At the DFT (LDA) level, cubic niobium dioxide (Fm-3m) shows a density of states within about 0.2 eV of the Fermi energy of 1.174 states/eV per atom and a mean Fermi velocity ⟨vF⟩ of 1.889 10⁵ m/s. At the DFT-r2SCAN level, GeSbS (C2/m) shows a density of states within about 0.2 eV of the Fermi energy of 0.165 states/eV per atom. According to DFT-r2SCAN, Y4BiSb3 (Cmmm) (at 4 GPa) has a density of states within about 0.2 eV of the Fermi energy of 0.115 states/eV per atom. At the OFR2 level, tetragonal BiS4SbY4 (P4/mmm) shows a density of states within about 0.2 eV of the Fermi energy of 0.572 states/eV per atom. At the DFT (LDA) level, hexagonal CoGeMn (P-62m) shows a density of states within about 0.2 eV of the Fermi energy of 0.769 states/eV per atom, a spin polarisation in the vicinity of the Fermi level of -24.00 % and a highest spin magnetic moment among all atomic sites of 2.889 μB. In experiments on CoGeMn (hexagonal Ni2In-type, P63/mmc), the ordered moment is 2.4 μB (for Mn, NMR). At the DFT-PBEsol level, rhombohedral N2O3VZr4 (R-3m) shows a density of states within about 0.2 eV of the Fermi energy of 0.343 states/eV per atom. At the DFT (LDA) level, Cu3CoPtNi (P4mm) shows a density of states within about 0.2 eV of the Fermi energy of 1.107 states/eV per atom, a spin polarisation in the vicinity of the Fermi level of -60.06 % and a highest spin magnetic moment among all atomic sites of 1.651 μB. At the DFT-r2SCAN level, rhombohedral Cu4Fe3 (R3) (+4.5% (10-10) biaxial strain, out-of-plane dimension fixed) shows a density of states within about 0.2 eV of the Fermi energy of 0.598 states/eV per atom, a spin polarisation in the vicinity of the Fermi level of -50.75 % and a highest spin magnetic moment among all atomic sites of 3.006 μB. At the SOGGA level, monoclinic C2Ge2Pb (C2/m) (remark: doubtful: the k-mesh, or the interpolation on it, may be too coarse) shows a density of states within about 0.2 eV of the Fermi energy of 0.320 states/eV per atom. At the DFT-HSE06 level, hexagonal aluminum diboride (P6/mmm) (uniaxial strain ε = +1% along [11-20]) shows a density of states within about 0.2 eV of the Fermi energy of 0.106 states/eV per atom, a strain energy of 1.468 meV per atom and an applied uniaxial stress (σ > 0 for tension) of 5.804 GPa. According to DFT-r2SCAN, tetragonal HfMoSi4Ti4 (P4/m) (uniaxial strain ε = -2.4% along [110]) has a density of states within about 0.2 eV of the Fermi energy of 0.441 states/eV per atom, a strain energy of 7.589 meV per atom and an applied uniaxial stress (σ > 0 for tension) of -6.472 GPa. According to DFT-HSE06, monoclinic Al3AsSb2 (Cm) has a density of states within about 0.2 eV of the Fermi energy of 0.404 states/eV per atom. At the SCAN level, monoclinic Ga3Te4 (C2/m) shows a density of states within about 0.2 eV of the Fermi energy of 0.233 states/eV per atom. At the DFT-PBEsol level, Mo3As (Pm-3n) (remark: doubtful) shows a density of states within about 0.2 eV of the Fermi energy of 0.565 states/eV per atom. At the r2SCAN+rVV10 level, trigonal indium suboxide (P-3m1) shows a density of states within about 0.2 eV of the Fermi energy of 0.184 states/eV per atom and a mean Fermi velocity ⟨vF⟩ of 6.858 10⁵ m/s. According to DFT-HSE06, PtNi7 (P-6m2) (+0.5% uniaxial strain along [11-20]) (remark: doubtful: the cell isn't fully relaxed) has a density of states within about 0.2 eV of the Fermi energy of 0.276 states/eV per atom, a spin polarisation in the vicinity of the Fermi level of -25.15 %, a highest spin magnetic moment among all atomic sites of 1.099 μB, a strain energy of -24.55 meV per atom and an applied uniaxial stress (σ > 0 for tension) of 0.847 GPa.